According to TPSSh, Mg2Hg4SSe5 (#156) has a calculated lowest direct band-gap energy E_dir of 0.348 eV. According to optB88-vdW, Ge2Cd2S3Te (Cm) (remark: doubtful: the gap is so narrow that the bands may be crossed or inverted) has a calculated lowest direct band-gap energy E_dir of 0.717 eV. According to GW (G0W0@PBE), BaGa2O4 (Pnma) has a calculated lowest direct band-gap energy E_dir of 3.670 eV. At the DFT-HSE06 level, ordered Zn0.75Hg0.25S0.75Te0.125Se0.125 (#44) shows a calculated lowest direct band-gap energy E_dir of 1.632 eV and a hole effective mass m_h* harmonically averaged over directions of 0.329 m_e. At the rVV10 level, C28H26N4S4 (#2) (at 3 GPa) (remark: doubtful: the cell isn't fully relaxed) shows a calculated lowest direct band-gap energy E_dir of 0.749 eV. At the B1WC level, ordered Sn0.5Ge0.5S0.5Se1.5 (#11) (+3% biaxial strain in the (100) plane) shows a calculated lowest direct band-gap energy E_dir of 1.317 eV. At the DFT-HSE06 level, Pb4MgSe2Te3 (I4mm) shows a calculated lowest direct band-gap energy E_dir of 0.929 eV. According to DD-r2SCANH, KMgIrCl6 (P312) (on the lattice of RbMgIrCl6) has a calculated lowest direct band-gap energy E_dir of 5.739 eV and a median photon energy of the optical transitions of 12.68 eV. According to DFT-r2SCAN, Cs2Al2Se3S (Pm) has a calculated lowest direct band-gap energy E_dir of 3.461 eV. According to HSE06+D3, C10H6I2N2O4 (#2) has a calculated lowest direct band-gap energy E_dir of 2.198 eV. According to PBEsol+D3(BJ), SO2 (Aea2) (-0.8% uniaxial strain along [100]) has a calculated lowest direct band-gap energy E_dir of 3.379 eV. In experiments on RbGeCl3 (P21/m), the optical gap is 3.9 eV (powder, UV-visible absorption edge). According to DFT-PBEsol, RbGeCl3 (Cmcm) has a calculated lowest direct band-gap energy E_dir of 2.424 eV. According to DFT-HSE06, Ta2MoO8 (#65) has a calculated lowest direct band-gap energy E_dir of 1.370 eV. According to DFT-r2SCAN, Pb6S2SeTe3 (#47) has a calculated lowest direct band-gap energy E_dir of 0.325 eV. At the DFT-r2SCAN level, RbHg2ScTe4 (#23) (+0.75% shear strain between [010] and [100]) shows a calculated lowest direct band-gap energy E_dir of 1.842 eV. At the DFT-HSE06 level, Ag2HgGeSOTe2 (P1) (-0.5% biaxial strain in the (001) plane) shows a calculated lowest direct band-gap energy E_dir of 0.314 eV. At the WC level, CaGe2Te3 (#71) shows a calculated lowest direct band-gap energy E_dir of 0.942 eV. According to DD-PBE0, RbCoC4O4 (#82) (on the lattice of CsCoC4O4) has a calculated lowest direct band-gap energy E_dir of 6.940 eV. At the DFT-HSE06 level, Ga4Al3P2As5 (#44) (at 3 GPa) shows a calculated lowest direct band-gap energy E_dir of 2.052 eV. At the DSH level, NaAlSiTe4 (I-4) shows a calculated lowest direct band-gap energy E_dir of 3.025 eV. At the DFT-HSE06 level, Zn2Al3GaTe8 (C2) shows a calculated lowest direct band-gap energy E_dir of 2.437 eV. According to r2SCANh, CBrN (Pmmn) has a calculated lowest direct band-gap energy E_dir of 6.359 eV. At the DFT-HSE06 level, HfPtS3Te (#156) shows a calculated lowest direct band-gap energy E_dir of 1.637 eV. At the DFT-HSE06 level, HgIn4P4Se (#160) (on the lattice of HgIn4P4S) shows a calculated lowest direct band-gap energy E_dir of 1.168 eV.